Calculations on Sr2NF (space group R-3m) with DFT-HSE06 yield a calculated lowest direct bandgap of 2.685 eV. With DFT-HSE06, we obtain for In3GaP3As (space group Cm) a calculated lowest direct bandgap of 1.152 eV. With DFT-r2SCAN, we obtain for iron trigallide (space group P42/mnm, No. 136) a calculated lowest direct bandgap of 0.891 eV. With DFT-r2SCAN, we obtain for BSi2As (space group I-42d) a calculated lowest direct bandgap of 0.269 eV. With DFT-HSE06, we obtain for ordered CsK0.5Rb0.5Te (space group P-4m2, No. 115) a calculated lowest direct bandgap of 2.608 eV. Calculations on InAlBAs3 (space group Pmn21) with DFT-HSE06 yield a calculated lowest direct bandgap of 1.072 eV. With r²SCAN+SOC, we obtain for LiTlGeF6 (space group P312, No. 149) a calculated lowest direct bandgap of 5.313 eV. With WC, we obtain for InGaAl2P4 (space group Amm2) a calculated lowest direct bandgap of 1.327 eV. With B3LYP, we obtain for ordered K0.5Na0.5CdBi (space group P4mm, No. 99) a calculated lowest direct bandgap of 0.292 eV. Experimentally, Mg0.75Cd0.25Te (alloy, F-43m) has a band gap of 2.8 eV (film). With DFT-HSE06, we obtain for ordered Mg0.75Cd0.25Te (space group P-43m, No. 215) (P = 2 GPa) a calculated lowest direct bandgap of 2.884 eV. Calculations on RbKS5 (space group Cm, No. 8) (lattice parameters set to RbKSe5 values) with DFT-HSE06 yield a calculated lowest direct bandgap of 2.263 eV. Experimentally, unstrained ZnO (P63mc) has a band gap of 3.2 eV (bulk). With DFT-r2SCAN, we obtain for rock-salt zinc monoxide (space group Fm-3m, No. 225) (under uniaxial strain of -1.5% in the [111] direction) a calculated lowest direct bandgap of 2.957 eV. With rev-vdW-DF2, we obtain for ordered Hf0.5Ti0.5GeO4 (space group Cm, No. 8) a calculated lowest direct bandgap of 2.895 eV. In experiments on SnS2 (CdI2 type, P-3m1), the smallest direct gap is 2.88 eV (single crystal, forbidden direct transitions, optical absorption). Calculations on stannic sulfide (space group Fd-3m, No. 227) with mTASK yield a calculated lowest direct bandgap of 2.396 eV. With DFT-HSE06, we obtain for magnesium selenate (space group Pmn21, No. 31) a calculated lowest direct bandgap of 5.559 eV and a harmonic mean of the directional hole effective masses of 2.272 mₑ. With DFT-PBEsol, we obtain for Rb2LiAlF6 (space group Fm-3m, No. 225) a calculated lowest direct bandgap of 7.519 eV.